With DFT-PBEsol, we obtain for ordered Mg0.2Cd0.8O [#87] (-2% isotropic strain within the (100) plane) (remark: without LO-TO splitting) a highest-frequency Γ mode without LO–TO splitting of 446 1/cm.
Calculations on Ba2AgCu [R3m] (-3% biaxial strain in the (11-20) plane) with DFT-PBEsol (remark: without LO-TO splitting) yield a highest-frequency Γ mode without LO–TO splitting of 163 1/cm.
Calculations on caesium peroxide (CsO) [#64] (under uniaxial strain of +2.25% in the [010] direction) with DFT-PBEsol (remark: without LO-TO splitting) yield a highest-frequency Γ mode without LO–TO splitting of 836 1/cm. In experiments on unstrained CsO (Immm), the highest zone-centre phonon is 742 cm⁻¹ (by Raman scattering).
Calculations on SrSn4 [I4/mmm] with PET-MAD-S 1.6 (machine-learned potential) (remark: without LO-TO splitting) yield a highest-frequency Γ mode without LO–TO splitting of 150 1/cm.
Calculations on Rb4IrO4 [#12] (fixed Cs4IrO4 cell) with DFT-PBEsol (remark: without LO-TO splitting) yield a highest-frequency Γ mode without LO–TO splitting of 670 1/cm.
With DFT (LDA), we obtain for CuGeAsSe [#160] (remark: without LO-TO splitting) a highest-frequency Γ mode without LO–TO splitting of 287 1/cm.
Calculations on LiBa2CuP2 [P-6m2] with PET-MAD-S 1.6+D3(BJ) (machine-learned potential) (remark: without LO-TO splitting) yield a highest-frequency Γ mode without LO–TO splitting of 422 1/cm.
Calculations on platinum ditelluride (PtTe2) [#58] with DFT-PBEsol (remark: without LO-TO splitting) yield a highest-frequency Γ mode without LO–TO splitting of 164 1/cm.
Calculations on TiNi5 [#65] (under uniaxial strain of -1% in the [001] direction) with MACE-MPA-0 (machine-learned potential) (remark: without LO-TO splitting) yield a highest-frequency Γ mode without LO–TO splitting of 260 1/cm.
With SevenNet-l3i5 (machine-learned potential), we obtain for PrOF [#129] (remark: without LO-TO splitting) a highest-frequency Γ mode without LO–TO splitting of 495 1/cm.
Calculations on HfSSe [P3m1] (at 2 GPa) with rVV10 (remark: without LO-TO splitting) yield a highest-frequency Γ mode without LO–TO splitting of 316 1/cm.
Calculations on Mg2HgZn2O5 [R3m] with DFT (r2SCAN) (remark: without LO-TO splitting) yield a highest-frequency Γ mode without LO–TO splitting of 620 1/cm.